According to GFN1-xTB (tight binding), ordered AlP0.5As0.5 (R3m, #160) (remark: without LO-TO splitting) has a highest-frequency Γ mode without LO–TO splitting of 393 1/cm.

According to PET-OMat-S (machine-learned potential), TaNiAl2 (I4/mmm, #139) (remark: without LO-TO splitting) has a highest-frequency Γ mode without LO–TO splitting of 314 1/cm.

At the rev-vdW-DF2 level, InSn (Cmme, #67) (at 1.5 GPa) (remark: without LO-TO splitting) shows a highest-frequency Γ mode without LO–TO splitting of 94 1/cm.

According to GGA-PBEsol, MoCSi (I4mm, #107) (+1.6% biaxial strain in the (001) plane, other dimensions held) (remark: without LO-TO splitting) has a highest-frequency Γ mode without LO–TO splitting of 443 1/cm.

According to MACE-MPA-0 (machine-learned potential), NbV2Si6 (C222, #21) (remark: without LO-TO splitting) has a highest-frequency Γ mode without LO–TO splitting of 408 1/cm.

According to GGA-PBEsol, SnSi3 (P21/m) (remark: without LO-TO splitting) has a highest-frequency Γ mode without LO–TO splitting of 476 1/cm.

At the PET-OMat-S (machine-learned potential) level, Ag3Cu3Sn2 (Amm2, #38) (remark: without LO-TO splitting) shows a highest-frequency Γ mode without LO–TO splitting of 178 1/cm.

According to PBE+D3(BJ), rock-salt indium nitride (remark: without LO-TO splitting) has a highest-frequency Γ mode without LO–TO splitting of 277 1/cm. When InN (F-43m) is measured, the highest zone-centre phonon is 457 cm⁻¹ (film, Raman scattering).

At the PET-OMat-S (machine-learned potential) level, ordered Zr0.4Ti0.6 (R-3m, #166) (remark: without LO-TO splitting) shows a highest-frequency Γ mode without LO–TO splitting of 182 1/cm.

According to PET-OMAD-S (machine-learned potential), ordered Nb0.5Ta0.5C (R-3m, #166) (remark: without LO-TO splitting) has a highest-frequency Γ mode without LO–TO splitting of 680 1/cm.

At the MEAM (force field) level, D03-ordered triiron aluminide (at 2.5 GPa) (remark: without LO-TO splitting) shows a highest-frequency Γ mode without LO–TO splitting of 346 1/cm.

According to GGA-PBEsol, BaCdC2O6 (R-3m, #166) (on the lattice of BaMgC2O6) (remark: without LO-TO splitting) has a highest-frequency Γ mode without LO–TO splitting of 1492 1/cm.

At the PET-OMat-S (machine-learned potential) level, In4Ga3P6As (R3m, #160) (remark: without LO-TO splitting) shows a highest-frequency Γ mode without LO–TO splitting of 350 1/cm.

At the LDA level, 1T-tantalum diselenide (remark: without LO-TO splitting) shows a highest-frequency Γ mode without LO–TO splitting of 271 1/cm.

According to r²SCAN, Sn2CGe (P-4m2, #115) (remark: without LO-TO splitting) has a highest-frequency Γ mode without LO–TO splitting of 478 1/cm.

According to PBE+D3(BJ), cubic gallium nitride (remark: without LO-TO splitting) has a highest-frequency Γ mode without LO–TO splitting of 528 1/cm. When it is measured, the highest zone-centre phonon is 552 cm⁻¹.